ordered Mg<sub>0.5</sub>Zn<sub>0.5</sub>O in Pmn2<sub>1</sub>, orthorhombic | PBEsol | unit-cell parameter a 3.269 Å | unit-cell edge length b 5.607 Å | unit cell dimension c 5.175 Å | mass density 4.260 g/cm3 | mean nearest-neighbour (NN) spacing 1.970 Å | minimum distance between any two atoms 1.967 Å
TaGe2 in P6222 | PBEsol | unit-cell parameter a 4.942 Å | unit cell dimension c 6.730 Å | mass density 11.42 g/cm3 | mean nearest-neighbour (NN) spacing 2.652 Å | minimum distance between any two atoms 2.646 Å; vs measured: a = 4.938, c = 6.73 Å (diffraction), density = 11.28 g/cm³ (CrSi2 type, pycnometric)
Cd<sub>3</sub>S<sub>2</sub>Se in P3m1, trigonal | PBE | unit-cell parameter a 4.248 Å | unit cell dimension c 20.79 Å
ZrTi<sub>2</sub>N<sub>3</sub> (zirconium titanium nitride) in P-3m1, trigonal, Hf<sub>Zr</sub>, on 1 of 4 sublattice sites | PBE | unit-cell parameter a 3.096 Å | unit cell dimension c 7.535 Å | average bond length at the dopant site (6 nearest neighbors) 2.225 Å | relative variation of the volume per atom -0.263 %
Al<sub>2</sub>NP in P3m1, trigonal, O<sub>N</sub>, on 1 of 9 sublattice sites | PBE | unit-cell parameter a 3.525 Å | unit cell dimension c 5.738 Å | average bond length at the dopant site (4 nearest neighbors) 2.195 Å | relative variation of the volume per atom 1.893 %
CaAl<sub>2</sub>Si<sub>2</sub> (calcium aluminum silicide), (11-20)-oriented slab, film thickness ~8 Å | PBEsol | unit-cell parameter a 6.983 Å | unit-cell edge length b 7.154 Å | mean nearest-neighbour (NN) spacing 2.568 Å | thickness excluding van der Waals radii 6.538 Å
ordered Ge<sub>0.5</sub>Si<sub>2.5</sub>N<sub>4</sub> in Pm, monoclinic, S<sub>N</sub> (site 3 of 8), on 1 of 16 sublattice sites | PBEsol | unit-cell parameter a 7.837 Å | unit-cell edge length b 2.982 Å | unit cell dimension c 7.790 Å | average bond length at the dopant site (3 nearest neighbors) 2.169 Å | relative variation of the volume per atom 4.805 %
La<sub>3</sub>Al<sub>11</sub> intermetallic in C2/m, monoclinic, Ge<sub>Al</sub> (12-fold site), on 1 of 22 sublattice sites | r2SCAN | unit-cell parameter a 13.78 Å | unit-cell edge length b 10.13 Å | unit cell dimension c 4.440 Å | average bond length at the dopant site (12 nearest neighbors) 3.102 Å | relative variation of the volume per atom 0.160 %
RhPtO<sub>4</sub> (rhodium platinum oxide) in Cmmm, orthorhombic, Fe<sub>Pt</sub>, on 1 of 4 sublattice sites | PBE | unit-cell parameter a 6.398 Å | unit-cell edge length b 6.418 Å | unit cell dimension c 3.115 Å | average bond length at the dopant site (6 nearest neighbors) 1.914 Å | relative variation of the volume per atom -2.599 %
A15 Nb<sub>3</sub>Pt in Pm-3n, cubic, Ta<sub>Nb</sub>, on 1 of 24 sublattice sites | PBEsol | unit-cell parameter a 5.128 Å | average bond length at the dopant site (14 nearest neighbors) 2.978 Å | relative variation of the volume per atom 0.034 %
TaMo intermetallic in Cmmm, orthorhombic | PBEsol | unit-cell parameter a 3.199 Å | unit-cell edge length b 4.610 Å | unit cell dimension c 4.437 Å
GaAl<sub>2</sub>Sb<sub>3</sub> (gallium aluminum antimonide) in P3m1, trigonal | PBE | unit-cell parameter a 4.404 Å | unit cell dimension c 10.78 Å | mass density 4.485 g/cm3 | mean nearest-neighbour (NN) spacing 2.695 Å | minimum distance between any two atoms 2.692 Å